Computed values

| Crystal | Symmetry | System | Theory | Remark | Calculated smallest direct gap [eV] | expt. |
|---|---|---|---|---|---|---|
| Ge2Si7C | R3m | (11-20) surface, 3.7 Å film | sX-LDA | - | 0.384 | - |
| (001) Pb2CdS3 surface | Cmcm | 8.7 Å thick film | HSE06 | - | 1.842 | - |
| ZrTaN3 | Pnma | (100) surface, 5.7 Å film | LDA | - | 1.281 | - |
| (100) CdHg2SSe2 surface | Cmc21 | 12.8 Å thick film | r2SCAN | - | 1.090 | - |
| CuHg2BS4 | I-4 | - | HSE12+SOC | - | 1.595 | - |
| (010) IrSbP surface | P21/c | 12.3 Å thick film | sX-LDA | - | 0.418 | - |
| (100) RbMgAgTe2 surface | I-4m2 | 13.4 Å thick film | HSE06 | doubtful: the cells may differ in a second way, such as a distortion that only some of them made, so their differences needn't come from the stated change | 2.255 | - |
| PtS2 | Pbca | sheet, 4 layers | LDA | - | 1.421 | - |
| (010) Pb5CdSe6 surface | C2/m | 19.1 Å thick film | r2SCAN | - | 0.940 | - |
| (11-20) Ba2AuO2I surface | R-3m | 6.5 Å thick film | HSE06 | - | 2.938 | - |
| (110) BeGeN2 surface | I-42d | 7.4 Å thick film | OFR2 | - | 1.845 | bulk BeGeN2 (Pmc21): band gap 4.9 eV (powder, diffuse reflectance) |
| (100) Sr2HgAsSb surface | Cmc21 | 4.6 Å thick film | sX-LDA | - | 0.409 | - |
| Tl3SeF | P21/m | - | AM05 | - | 1.019 | - |
| TeSe2 | R-3m | free-standing 2D crystal, N = 2 layers | HSE06+D3 | - | 1.179 | - |
| (001) ordered Sn0.5Ge0.5 surface | P21 | hydrogen-terminated film, 15.1 Å thick | HISS | - | 1.397 | - |
| MgLa2ZrO6 | P21/c | (010) surface, 5.8 Å film | HSE06 | - | 4.519 | - |
| (100) CdAs2 surface | Pna21 | 10.3 Å thick film | HSE06 | - | 1.913 | - |
| (010) Sr4SbBr5 surface | C2/m | 9.2 Å thick film | HISS | - | 1.785 | - |
| (010) Mg2Cd2S3Se surface | Cm | 10.3 Å thick film | sX-LDA | - | 2.771 | - |
| ScSbSe3 | P21/m | - | r²SCAN+D3(BJ) | - | 1.052 | - |
| (010) MgCdZnSe3 surface | Imm2 | 6.2 Å thick film | PBEsol+D3(BJ) | - | 1.796 | - |
| (010) Rb2TiBr4I2 surface | C2/m | 11.2 Å thick film | AM05 | - | 1.248 | - |
| BiSb2GaSe6 | Cm | - | HSEsol+SOC | - | 0.902 | - |
| (11-20) BaZrO3 surface | R-3c | 11.8 Å thick film | HSE06 | - | 5.158 | bulk BaZrO3 (cubic perovskite, Pm-3m): smallest direct gap 4.89 eV (UV-visible transmittance) |